Calculated properties

WTiO4 [Cmmm, orthorhombic], +4.5% uniaxial strain along [100] | LDA | electronic DOS in a window of about ±0.2 eV centered on the Fermi energy: 0.639 states/eV per atom
Pb2ZrSnO6 [Cm, monoclinic] | PBEsol | calculated direct band gap: 2.510 eV
cubic perovskite KMgH3, +1.5% biaxial strain in the (001) plane, other dimensions held | r2SCAN | lowest zone-center optical phonon frequency (negative if imaginary): 186.4 cm^-1
Cd3ZnSe4 [P3m1, trigonal], -1.5% biaxial strain in the (0001) plane | PBEsol | conduction-band effective mass: 0.06 mₑ
Sn4S2TeSe [Pm, monoclinic] | rVV10 | conduction-band effective mass: 0.34 mₑ
Mg3Se2Te [P3m1], +1.5% biaxial strain in the (0001) plane, other dimensions held | WC | strain-induced change in total energy: 4.023 meV per atom | average of the two in-plane principal stresses (tension taken as positive): 1.446 GPa
MoAs [I41md, tetragonal], on the lattice of NbAs | MACE-MPA-0 (machine-learned potential) | elastic constant C44: 59.79 GPa
GeSb2Se2Te2, sheet | PBE (remark: doubtful: it includes the strain energy of another functional's geometry) | E_f: -0.2 eV per atom
rock salt ZrC | PET-OMAD-S (machine-learned potential) | atomic volume: 13 A^3/atom; vs measured: volume = 12.98 Å³/atom (298 K, diffraction)
GaCl2 [Pnna, orthorhombic] | PET-OMat-S (machine-learned potential) | atomic volume: 32 A^3/atom; vs measured: volume = 27.92 Å³/atom (diffraction)
WMoSe4, nanosheet, +1% biaxial strain in its plane | PBEsol | conduction-band effective mass: 0.42 mₑ
YInSi2O7 [C2, monoclinic] | PBE | lowest zone-center optical phonon frequency (negative if imaginary): 104.5 cm^-1
ReSTe [R3m, rhombohedral] | PBE+D3(BJ) | atomic volume: 19 A^3/atom; vs measured: ReSTe (F-43m): volume = 21.11 Å³/atom (296 K, diffraction)
TiO2 [P42/nmc, tetragonal], on the lattice of HfO2 | GW (G0W0@PBE) | calculated E_g: 2.9 eV; vs measured: unstrained TiO2 (phase not stated): band gap = 3.2 eV
cubic K3Sb, at 1 GPa | LDA | lowest zone-center optical phonon frequency (negative if imaginary): 74.25 cm^-1
La2YLuO6 [Pm, monoclinic] | r2SCAN | calculated direct band gap: 4.542 eV
Ba2ScTaO6 [P4/mmm, tetragonal] | SevenNet-0 (machine-learned potential) | Voigt–Reuss–Hill shear modulus: 87.02 GPa | aggregate Young's modulus Y (VRH): 216.1 GPa | elastic constant C11: 284.5 GPa | elastic constant C12: 86.48 GPa | elastic constant C13: 77.42 GPa | elastic constant C33: 216.6 GPa
beta-Sn [I41/amd] | PET-MAD-S 1.6 (machine-learned potential) | atomic volume: 28 A^3/atom; vs measured: volume = 27.05 Å³/atom (diffraction)
alpha-WO3 [P4/nmm, tetragonal] | PBEsol | a: 5.338 Å | c: 3.914 Å | crystallographic density D_x: 6.905 g cm⁻³ | average nearest-neighbor distance: 1.837 Å; vs measured: a = 5.25, c = 3.915 Å (tetragonal, above 700 °C); WO3 (P21/c): density = 7.16 g/cm³ (crystalline, approximate)
Li2SeO [P63mc] | WC | electronic DOS in a window of about ±0.2 eV centered on the Fermi energy: 0.240 states/eV per atom
CoPd3Ni2 [C2/m, monoclinic], -4.5% uniaxial strain along [001] | EAM (force field) | strain-induced change in total energy: 12.85 meV per atom | stress along the uniaxial loading direction (positive for tension): -6.476 GPa
PtGa2 [P4/mmm, tetragonal] | LDA | electronic DOS in a window of about ±0.2 eV centered on the Fermi energy: 0.431 states/eV per atom | Fermi-surface average of v_F: 6.563 10⁵ m/s
α-alane (AlH3), -1% uniaxial strain along [0001] | PBE (remark: doubtful) | direction-averaged hole mass m_h (harmonic mean): 1.888 mₑ
Sb2CO5 [Imm2, orthorhombic] | PBE+D3(BJ) | direction-averaged hole mass m_h (harmonic mean): 1.506 mₑ
TiSi [Cmmm, orthorhombic], +1.6% uniaxial strain along [001], other dimensions held | PET-MAD-S 1.6 (machine-learned potential) (remark: without LO-TO splitting) | maximum zone-center phonon frequency (no LO-TO splitting): 346 cm^-1
Sc2SnSiO7 [Cm, monoclinic] | PBE | conduction-band effective mass: 0.65 mₑ
cubic SrRuO3 [Pm-3m] | PBEsol (remark: not the ground state; doubtful) | largest on-site spin moment: 1.012 μB; vs measured: SrRuO3 (perovskite, Pnma): ordered moment = 1.4 μB (for Ru, neutron diffraction)
La5YO9 [P3m1] | r²SCAN+rVV10 (remark: doubtful: it includes the strain energy of another functional's geometry) | E_f: -3.8 eV per atom
Al4P3As [I-42m, tetragonal], +1% biaxial strain in the (001) plane | WC (remark: doubtful) | conduction-band effective mass: 0.30 mₑ
Ta3CN2 [Imm2, orthorhombic], +2% biaxial strain in the (001) plane | PBEsol | electronic DOS in a window of about ±0.4 eV centered on the Fermi energy: 0.231 states/eV per atom | strain-induced change in total energy: 17.23 meV per atom | average of the two in-plane principal stresses (tension taken as positive): 11.68 GPa
In2PSb [P-4m2] | PBE+D4 (remark: doubtful) | elastic constant C44: 28.67 GPa | VRH Poisson's ratio: 0.312 | empirical Vickers hardness estimate: 3.305 GPa | polycrystalline longitudinal sound velocity: 3.912 km s⁻¹ | polycrystalline shear wave velocity: 2.044 km s⁻¹ | elastic-constant Debye temperature T_D: 218.4 K
Cs2GeSnCl6 [P4/mmm, tetragonal] | PET-OMAD-S (machine-learned potential) | atomic volume: 31 A^3/atom